{"compound": "CaMo2O5(SeO3)2", "space_group": "P-1", "method": "DFT-r2SCAN", "r2SCAN band gap without spin-orbit coupling [eV]": 2.76}
{"compound": "barium indate (Ba2In2O5)", "space_group": "C2/m", "experiment": "Ba2In2O5 (Ima2): optical gap = 2.94 eV (at an unstated temperature, by diffuse reflectance spectroscopy, on a polycrystal)", "method": "DFT-r2SCAN", "r2SCAN band gap without spin-orbit coupling [eV]": 2.32}
{"compound": "KTl2CdCl5", "space_group": "Immm", "method": "DFT-r2SCAN", "r2SCAN band gap without spin-orbit coupling [eV]": 3.54}
{"compound": "Rh2Te2IBr", "space_group": "Cm", "method": "DFT-r2SCAN", "r2SCAN band gap without spin-orbit coupling [eV]": 0.66}